Simulation summary

Within PW91, B1 lithium chloride (pressurized to 3 GPa) is found to have a CBM effective mass of 0.45 m_e.

Within DFT (PBE), cubic zirconium silicate (ZrSiO₄) in F4̄3m is found to have a CBM effective mass of 0.67 m_e.

Within DFT (PBEsol), monoclinic Lu₃GaO₆ in Cm (remark: doubtful: it includes the strain energy of another functional's geometry) is found to have an E_form of -3.02 eV/atom.

Within DFT (PBEsol), cubic BiAuLi₂ in F4̄3m is found to have an atomic volume of 18.8 Å³/atom. In experiments on it, the volume is 18.38 Å³/atom (diffraction).

Within PET-OMAD-S (machine-learned potential), tetragonal Cu₃Cl₂Br in I4/mmm (remark: without LO-TO splitting) is found to have a top zone-centre optical mode of 205 1/cm.

Within DFT (PBE), tetragonal In₂SbAs in P4̄m2 (uniaxial [001] strain of +3%, laterally clamped) (remark: without LO-TO splitting) is found to have a top zone-centre optical mode of 187 1/cm.

Within DFT (PBEsol), AgTaO3 in Pm-3m is found to have an E_form of -2.02 eV/atom.

Within SevenNet-0 (machine-learned potential), tetragonal Pd₂CeSi₂ in I4/mmm is found to have an E_form of -0.92 eV/atom.

Within PET-MAD-S 1.6 (machine-learned potential), monoclinic Ga₆SbPTe₄ in C2/m (remark: without LO-TO splitting) is found to have a top zone-centre optical mode of 201 1/cm.

Within PET-OMAD-S (machine-learned potential), rhombohedral NbTiCSi in R3m is found to have a C44 of 41.20 GPa, a Poisson's ratio (Voigt–Reuss–Hill average) of 0.340, a vL (polycrystal) of 6.710 km s⁻¹, a shear sound speed (polycrystalline) of 3.305 km s⁻¹ and a Debye temperature from elastic constants of 466.6 K.

trigonal Se in P3221 (-1.6% biaxial strain in the (0001) plane) was studied in PBE+D3(BJ), where its frequency of the lowest Γ-point optical mode (negative values denote imaginary frequencies) equals 129.2 1/cm.

Within DFT-LDA, In3P2Sb in P3m1 (remark: without LO-TO splitting) is found to have a top zone-centre optical mode of 320 1/cm. Experimentally, In3P2Sb (alloy, F-43m) has a highest zone-centre phonon of 295 cm⁻¹ (film, room-temperature Raman scattering).

tetragonal AlScLa₂O₆ in P4/mbm was studied in DFT (PBEsol) (remark: doubtful), where its orientationally averaged effective hole mass (harmonic average) equals 0.958 m_e.

monoclinic wolframite scandium niobate ((001) plane strained biaxially by -2%) was studied in PET-OMAD-S (machine-learned potential), where its atomic volume equals 11.2 Å³/atom.

Within DFT (PBEsol), β-quartz germania is found to have an atomic volume of 16.4 Å³/atom. In experiments on GeO2 (P42/mnm), the volume is 9.21 Å³/atom (diffraction).

Ni2Ge in P63/mmc was studied in DFT (PBEsol), where its electronic density of states near the Fermi level (within about 0.2 eV) equals 0.618 states/eV per atom.